Calculated properties

Crystal & Space group & Method & Result & experiment \\
\hline
Ti8Pd3Ag & P4/mmm & r2SCAN & colour CIELAB (L*) 82; colour CIELAB (a*) -1; colour CIELAB (b*) 2; colour CIELAB (C*) 2 & - \\
rhombohedral chromium trifluoride & No. 167 & r2SCAN+U & mean spins with what they induce (Cr) 3 μB & - \\
trigonal Na$_{2}$RaCoV$_{2}$O$_{8}$ & No. 147 & r2SCAN+U & effective density of valence states at 300 K 1.1e+20 per cm³; distance to the next valence band of its spin 0.09 eV; distance to the valence top of the other spin 0.53 eV & - \\
monoclinic K$_{2}$InSi$_{4}$O$_{10}$(OH) & No. 11 & r2SCAN & energy above hull 0.0 meV/atom; cohesive energy 5.59 eV/atom; density 3.09 g/cm³ & - \\
triclinic C$_{11}$H$_{19}$NO & No. 2 & r2SCAN+rVV10 shifted to the HSE06 gap & refractive index at long wavelengths 1.66; electronic permittivity 2.75; refractive index at 589 nm 1.69; birefringence at long wavelengths 0.265; birefringence at 589 nm 0.328; Abbe number 22 & - \\
orthorhombic BaCu$_{2}$As$_{4}$ & No. 70 & r2SCAN & electrons per atom (filled shells, Ba 5p) 6.0; band centre from the Fermi level (filled shells, Ba 5p) -14.03 eV; electrons per atom (filled shells, Cu 3d) 9.7; band centre from the Fermi level (filled shells, Cu 3d) -3.23 eV; electrons per atom (filled shells, As 4s) 1.7; band centre from the Fermi level (filled shells, As 4s) -11.35 eV & - \\
orthorhombic VCr$_{14}$Mn & No. 65 & r2SCAN & nearest neighbours (Cr–Cr) 2.56 Å; nearest neighbours (Cr–Mn) 2.57 Å; nearest neighbours (V–Cr) 2.57 Å & - \\
monoclinic Rb$_{2}$SrPb$_{2}$S$_{4}$ & No. 12 & r2SCAN+rVV10 & calculated least direct gap 1.61 eV; calculated band gap with spin-orbit coupling 1.47 eV & - \\
Sr3Ga3TaSi2O14 & P321 & GW (G0W0@r2SCAN) & calculated band gap 6.7 eV & - \\
α-eucryptite (LiAlSiO4) & R3 & r2SCAN & volume 11 Å³/atom & volume = 11.38 Å³/atom (diffraction) \\
triclinic AgGa$_{6}$Sn & No. 2 & r2SCAN & absorption of a small sphere in water (400 to 700 nm) 5.6 μm²/μm³; absorption of a small sphere in water (700 to 1350 nm) 1.7 μm²/μm³ & - \\
tetragonal La$_{4}$GeSb$_{2}$ & No. 122 & r2SCAN+rVV10 & site moments (La) 0.13 μB & - \\
trigonal LiMgCrF$_{6}$ & No. 163 & r2SCAN+U & electron density of states mass 18 m_e; effective density of conduction states at 300 K 1.9e+21 per cm³; distance to the next conduction band of its spin 0.00 eV; distance to the conduction bottom of the other spin 0.79 eV; hole mass 22 m_e; hole density of states mass 23 m_e & - \\
monoclinic Ca$_{3}$Sc$_{2}$TaN$_{6}$ & No. 12 & r2SCAN & unscreened plasma energy of free electrons 2.60 eV; least unscreened plasma energy over polarisations 2.31 eV; lowest plasmon 1.28 eV; width of clear window above plasmon 0.00 eV; sunlight absorbed by an opaque piece 70 %; daylight through a 10 nm film 60 % & - \\
orthorhombic Ta$_{3}$MnRu$_{4}$ & No. 47 & r2SCAN & density 13.6 g/cm³ & - \\
monoclinic LiCa$_{2}$ScTe$_{4}$ & No. 10 & r2SCAN+rVV10 & distance to the next valence band 0.00 eV & - \\
rhombohedral LiY$_{2}$TaO$_{6}$ & No. 146 & r2SCAN & hole mass (in the ab plane) 6.5 m_e; hole mass (along c) 13 m_e & - \\
orthorhombic BaYAuTe$_{3}$ & No. 62 & r2SCAN+rVV10 shifted to the HSE06 gap & calculated onset above band gap 0.64 eV; onset of direct absorption at 10 per μm 2.63 eV; direct absorption at 589 nm 4.1 per μm; efficiency of an ideal solar cell 0.5 μm thick by direct absorption 19.3 % & - \\
triclinic NiSn$_{2}$ & No. 2 & r2SCAN & plasma frequency 5.54 eV; rms Fermi velocity 6.96 ×10⁵ m/s; resistivity times mean free path 11.9 ×10⁻¹⁶ Ω m²; lowest plasma frequency 4.64 eV; highest plasma frequency 6.05 eV; resistivity times mean free path along best axis 10.5 ×10⁻¹⁶ Ω m² & - \\
Sr2Zn4AlSi3 & P-4m2 & r2SCAN & resistivity times mean free path along worst axis 102 ×10⁻¹⁶ Ω m² & - \\
orthorhombic SbO(PO$_{4}$) & No. 19 & r2SCAN & calculated least direct gap with spin-orbit coupling 3.51 eV & - \\
tetragonal NaSn$_{2}$F$_{5}$ & No. 133 & r2SCAN & mean electron mass 0.96 m_e & - \\
triclinic C$_{17}$H$_{13}$ClN$_{4}$O & No. 2 & r2SCAN+rVV10 shifted to the HSE06 gap & calculated onset above band gap 0.05 eV; onset of direct absorption at 10 per μm 2.79 eV; direct absorption at 589 nm 0.00 per μm; efficiency of an ideal solar cell 0.5 μm thick by direct absorption 7.4 % & - \\
monoclinic K$_{3}$Ta$_{2}$BS$_{11}$ & No. 9 & r2SCAN+rVV10 & mean Bader charge (K) 0.85 e; mean Bader charge (Ta) 2.10 e; mean Bader charge (B) 1.72 e; mean Bader charge (S) -0.77 e & - \\